Calculated properties

tetragonal Cd₂GeSe₄ in #121, neutral V_Se defect, 35-atom cell by LDA → calculated width of the largest electronic gap close to EF 1.378 eV, calculated E_LUMO − E_HOMO 1.378 eV
orthorhombic Pb₃Sr₅F in #69, As_Pb defect (9-fold site), 1 in 12 by PBEsol → substitutional energy -1.21 eV
MnSbS2Cl in Pnma, Te substituting for S (5-fold site), 1 in 16 by r2SCAN+rVV10 (remark: not the ground state) → net spin magnetization integrated over the cell 40 Bohr magnetons, largest atomic spin magnetic moment 4.501 Bohr magnetons
cubic AlRhIrMg in #216, (110) face, 6.4 Å film by r2SCAN+SOC (remark: doubtful) → mean density of states in a window of roughly ±0.2 eV centred on EF 0.645 states/eV per atom
rhombohedral Cu₃Ti₃S₈ in #166, neutral Ti_Cu defect (4-fold site), 28-atom cell by r2SCAN → average outward movement of the atoms coordinating the defect site 0.021 angstrom, displacement d_max of the most displaced host atom 0.224 angstrom
tetragonal Co₂CaP₂ in #129, (100) face, 3.8 Å film by r2SCAN (remark: doubtful) → workfunction 3.46 eV
CsMgTlTe2 in C2/m by PET-OMAD-S (machine-learned potential) → G_VRH 6.94 GPa, VRH Young's modulus 17.78 GPa, Poisson's ratio (Voigt–Reuss–Hill average) 0.280, aggregate compressional wave velocity VP 2.073 km/s, polycrystalline shear wave velocity 1.146 km/s, Debye temperature derived from elastic moduli 112.3 K
monoclinic ZnCa₃Sr in #8, (010) face, 6.2 Å film by PBEsol → surface energy σ 0.56 J/m^2
monoclinic AlIn₆As₆Sb in #8, Sn_As defect (site 2 of 6), 1 in 18 by r2SCAN+D3(BJ) (remark: doubtful: it includes the strain energy of another functional's geometry) → substitutional energy 1.55 eV
Sr6NbO8 in I4/mmm, Cl substituting for O (6-fold site), 1 in 16 by HSE06 → substitutional energy 4.53 eV
trigonal ordered In₀.₅Al₀.₅P₀.₅Sb₀.₅ in #156 by PET-MAD-S 1.6 (machine-learned potential) → compression modulus 57 GPa
delafossite AgScO₂, (112̄0) face, 8.0 Å film by MGGAC → calculated E_gap 2.61 eV [lab value: bulk AgScO2 (R-3m): optical gap 3.8 eV (powder, diffuse reflectance)]
tetragonal CuAgCo₂ in #139, (100) face, 5.3 Å film by EAM (force field) → surface energy σ 1.48 J/m^2
tetragonal PdFe₂Nb in #123, neutral Fe_Nb defect, 32-atom cell, from the pure elements by PBEsol → E_form 1.18 eV
tetragonal Cu₄La₃P₄O₂ in #139, (101) face, 3.9 Å film by N12 (remark: doubtful: it includes the strain energy of another functional's geometry) → surface energy σ 0.97 J/m^2
rhombohedral OsLi₂Cl₆ in #148, 2D sheet, 1 layer by r2SCAN+SOC → valence band maximum below the vacuum level 6.47 eV